DFT (PBE) run on ordered In₀.₇₅Ga₀.₂₅P (space group R3m, #160) finished: calculated minimum direct energy gap = 0.544 eV [measured: In0.75Ga0.25P (P63mc): band gap = 1.6 eV (nanostructure, 10 K, photoluminescence assigned to band-to-band emission)]
DFT (PBE) run on Sc₂Ga₂Al₃N₇ (space group Cm, #8) finished: calculated minimum direct energy gap = 2.513 eV
HSE03 run on Ge₇Si₅ (space group P3m1, #156) finished: calculated minimum direct energy gap = 1.057 eV
HSEsol run on baddeleyite-type HfO₂ finished: calculated minimum direct energy gap = 5.629 eV [measured: smallest direct gap = 5.61 eV (monoclinic, powder, 300 K, diffuse reflectance)]